First-principles data

Mg2Fe2SnRu2O12 in C2/m | r2SCAN, by a search for non-collinear orders | net magnetic moment (non-collinear calculation) 0.00 μB per formula unit
Ta2Ni3Si Laves phase | r2SCAN | magnetic moment per atom 0.48 μ_B/atom
tetragonal potassium vanadium telluride KV2Te2(001) in I4/mmm | r2SCAN+rVV10 | surface energy σ 0.42 J m-2
monoclinic gallium hafnium nitride GaHfN2 in C2/m | r2SCAN | density 8.98 g/cm3 | energy above the convex hull of competing phases 65 meV/atom | E_coh per atom 5.94 eV per atom | D(EF) 0.12 per eV per atom
monoclinic bismuth ruthenium fluoride BiRuF7 in C2/m | r2SCAN+rVV10 (remark: the magnetic order is undecided) | highest magnetic moment on any atom 1.06 μ_B | Js 0.00 T | energy of the lowest non-ferromagnetic order relative to the ferromagnetic state -1 meV per magnetic atom
rhombohedral AuCr2SbO4 in R3 | r2SCAN+U+rVV10 | formation energy -1.76 eV per atom
Al2NbO5 in P63/mmc | r2SCAN | V/N 11.6 Å³ per atom
rhombohedral PbGeTe2 in R3m | r2SCAN+rVV10 | density 7.29 g/cm3 | energy above the convex hull of competing phases 47 meV/atom | E_coh per atom 3.27 eV per atom
tetragonal intermetallic TiZn2Sn in P4/mmm | the learned potential PET-MAD, at its own relaxed structure and not DFT's | V0 (MLIP-relaxed structure) 16.72 Å³ per atom | formation energy ΔEf with structures relaxed and evaluated by a machine-learned interatomic potential -0.220 eV per atom | MLIP energy above competing phases (MLIP-relaxed structures) 23 meV/atom
BiScSe3 in P21/m | r2SCAN+rVV10 | density 5.86 g/cm3 | energy above the convex hull of competing phases 17 meV/atom | E_coh per atom 4.16 eV per atom
hexagonal cesium zirconium fluoride CsZr3F13(10-10) in P6_3mc | r2SCAN+rVV10 | surface energy σ 0.51 J m-2
orthorhombic tin vanadium oxide Sn2VO6 in Pbcn | r2SCAN+U+rVV10 | V/N 11.1 Å³ per atom
orthorhombic rubidium ferrite in P2_12_12_1 | r2SCAN+U | density 4.26 g/cm3 | energy above the convex hull of competing phases -84 meV/atom
tetragonal niobium molybdenum arsenide Nb4MoAs4 in I4/m | PBEsol | compression modulus 124 GPa
ScIr2 in P63/mmc | r2SCAN | formation energy -0.82 eV per atom [lab value: ScIr2 (Fd-3m): formation enthalpy -199 kJ/mol (by direct synthesis calorimetry)]
rhombohedral iron cobalt aluminum phosphide Fe4Co8Al3P in R-3m | r2SCAN | modulus of rigidity 113 GPa | Young's modulus of elasticity 287 GPa